DFT results

HSEsol gives tetragonal CsTlMgSe2 (I-4m2) a calculated minimum direct energy gap of 0.95 eV, a volumetric mass density of 5.19 g/cm3 and an energy relative to competing phases of 356 meV per atom.
r2SCAN+U+rVV10 predicts that monoclinic MnScO3 (P2_1/c) has a volumetric mass density of 4.72 g/cm3 and an energy relative to competing phases of 45 meV per atom. In the lab, MnScO3 (hexagonal, LuMnO3 type, P63cm) shows a density of 4.48 g/cm³ (X-ray).
r2SCAN gives orthorhombic Li7Ag (Cmmm) a volume of 18 Å^3/atom.
r2SCAN gives cubic LuScFe4 (F-43m) a maximum local moment m_max of 2.49 μ_B, a magnetisation μ_0M of 0.91 T, an unsigned degree of spin polarisation at E_F of 58 % and an energy change from FM to the most stable non-FM ordering of 115 meV per magnetic atom.
HSE06 predicts that LiI (P63mc) has a volume of 33 Å^3/atom. Experimentally, LiI (Fm-3m) has a volume of 27.00 Å³/atom (diffraction).
an optimally tuned hybrid (PBE-based) gives triclinic Bi(OH)F2 (P1) a tuned short-range exact-exchange mixing parameter of 29.1 % and a spread of the Wannier function used for tuning of 1.55 Å².
r2SCAN+rVV10 gives orthorhombic Na2CrO4 (Cmcm) a net magnetization of 0.0 μ_B/atom.
PBE gives rhombohedral BaMgTe2 (R-3m) a volumetric mass density of 4.99 g/cm3, an energy relative to competing phases of 100 meV per atom and a cohesive energy E_c of 3.30 eV per atom.
r2SCAN predicts that Sc2Re3Os (P63/mmc) has a net magnetization of 0.0 μ_B/atom.
r2SCAN+U gives tetragonal LiCo2F6 (P4_2nm) a volume of 11 Å^3/atom.
r2SCAN predicts that orthorhombic CeUNi2Al (Cmmm) has a volumetric mass density of 9.28 g/cm3, a cohesive energy E_c of 4.79 eV per atom and a DOS at the Fermi level of 0.978 per eV per atom.
r2SCAN predicts that monoclinic AgAuBr4 (C2/c) has an electronic contribution to the dielectric constant from r2SCAN of 7.45.